When AlCuSi2N4 (Pc) is calculated with r2SCAN, the bulk modulus B is 229 GPa.

We ran r2SCAN on K3La2V3O12 (Ia-3d) and found that its average volume per atom is 16.1 Å³ per atom.

We ran HSEsol on Al2BiLaO6 (R3) and found that its magnetic moment is 0.00 μ_B/atom.

When CuO2 (Pbca) is calculated with HSE06, the average volume per atom is 10.1 Å³ per atom. As measured, CuO2 (Fmmm) has a volume of 18.93 Å³/atom (diffraction).